Simulation summary

At the r2SCAN level, a (111) slab of monoclinic RuNdBa2O6 (C2/m) shows a surface energy of 1.09 J/m2. According to HSE06, monoclinic Sn2Cd2As3P (C2) has a volume of 27.6 Å³/atom. According to r2SCAN+rVV10, monoclinic AlLiAs2O7 (C2) has a density of 4.18 g/cm³, an energy above competing phases of -1 meV/atom and a cohesive energy of 4.89 eV/atom. Measurements on AlLiAs2O7 (monoclinic) find a density of 4.146 g/cm³ (calculated from lattice parameters, X-ray). According to r2SCAN, a (210) slab of orthorhombic Ti2GdNaO6 (Pmn2_1) has a surface energy of 1.16 J/m2. At the r2SCAN level, tetragonal Cu8Ni4Y (I4/mmm) shows a shear modulus of 60 GPa and a Young's modulus of 159 GPa. At the HSE06 level, tetragonal TaCrO4 (I4_1md) shows a computed least direct gap of 4.04 eV. In experiments on TaCrO4 (alloy, P42/mnm), the band gap is 2.82 eV (UV-vis diffuse reflectance). According to r2SCAN, rhombohedral WTi3C4 (R-3m) has a bulk modulus of 293 GPa. According to r2SCAN, orthorhombic Al2CaSe2S2 (Cccm) has a volume of 23.7 Å³/atom. At the r2SCAN level, hexagonal Fe4ThB (P6/mmm) shows a magnetisation μ0M in r2SCAN of 0.00 T. At the DD-r2SCANH with spin-orbit coupling level, orthorhombic SnAl4O7 (Pmn2_1) shows a computed band gap of 6.20 eV. According to r2SCAN, AlNb2C MAX phase (P6_3/mmc) has a volume of 14.6 Å³/atom. According to r2SCAN+rVV10, orthorhombic PtRb2Te2 (Immm) has a volume of 34.3 Å³/atom. According to r2SCAN+D4, S (Pbcn) has a shear modulus of 3 GPa and a Young's modulus of 9 GPa. Experiment gives S (Fddd) a Young's modulus of 19.5 GPa. Experiment gives S (orthorhombic, Fddd) a shear modulus of 5.3 GPa (single crystal, 298 K, isotropic aggregate value). At the r2SCAN level, a (10-10) slab of hexagonal Sn3AgHf5 (P6_3/mcm) shows a surface energy of 1.36 J/m2. According to r2SCAN, rhombohedral Mg3TeO6 (R-3) has a computed band gap of 3.99 eV. At the r2SCAN+rVV10 level, a (331) slab of orthorhombic As2S5 (Fdd2) (remark: perhaps lowered by a distortion) shows a surface energy of 0.33 J/m2. According to r2SCAN, cubic CrB4 (Im-3m) has a net magnetic moment of 0.00 μB/atom. At the r2SCAN level, monoclinic Al9Fe3Y (C2/m) shows a formation energy of -0.34 eV/atom. According to r2SCAN, orthorhombic CaLiP (Pnma) has a volume of 19.0 Å³/atom. At the r2SCAN level, tetragonal SrTe2 (I4/mcm) shows a bulk modulus of 35 GPa. According to derived from the filling of voids (a learned potential's choice of filling), hexagonal AlCu2Nd (P6_3/mmc) has a capacity on filling it with Li of 88 mAh/g. According to HSE06, tetragonal ordered ZnTe0.5S0.5 (I-42d) has a computed least direct gap of 2.50 eV. According to r2SCAN+rVV10, a (010) slab of monoclinic SrBaSiS4 (P2_1/m) has a surface energy of 0.51 J/m2. At the r2SCAN+DMFT at 600 K with U = 0.5 eV, J = 0.1 eV and a fixed double counting level, Ca2PtSi2 (C2/m) (u: 0.5, j: 0.1, double counting: fixed, bands: r2scan, kelvin: 600) shows a magnetic ions' share of the states at the poorer edge of the gap by DMFT, taken as 0 if there is no gap or a wide band sets it of 0.00 %. At the r2SCAN level, the (30-32) surface of HfTa2B6 (P6/mmm) shows a work function of 4.06 eV. According to r2SCAN+U, monoclinic V3SrO8 (C2/m) has a formation energy of -2.63 eV/atom. At the ab initio molecular dynamics (r2SCAN, at a learned potential's melting point) level, hexagonal BiAuCa (P6_3mc) (remark: with its light atoms made heavier) shows a mean diffusion coefficient of the melt's atoms at the calculated melting point, by ab initio dynamics of 1.0 10⁻⁵ cm²/s. According to r2SCAN+rVV10, rhombohedral GaLaSe2 (R-3m) has a density of 5.23 g/cm³, an energy above competing phases of 210 meV/atom and a cohesive energy of 4.60 eV/atom. At the r2SCAN+rVV10 level, AgTe5 (Cmcm) shows a computed band gap of 0.00 eV. At the diffusion Monte Carlo on cohesion (with LDA's fixed nodes) level, monoclinic KSbP2S6 (P2_1) shows a cohesive energy by diffusion Monte Carlo of 3.37 eV per atom. At the r2SCAN+rVV10 level, Ruddlesden-Popper TiSr2O4 (I4/mmm) shows a density of 5.06 g/cm³, an energy above competing phases of -10 meV/atom and a cohesive energy of 6.30 eV/atom. In experiments on it, the density is 4.7 g/cm³. At the r2SCAN+rVV10 level, a (310) slab of cubic Na3PSe4 (remark: perhaps lowered by a distortion) shows a surface energy of 0.55 J/m2.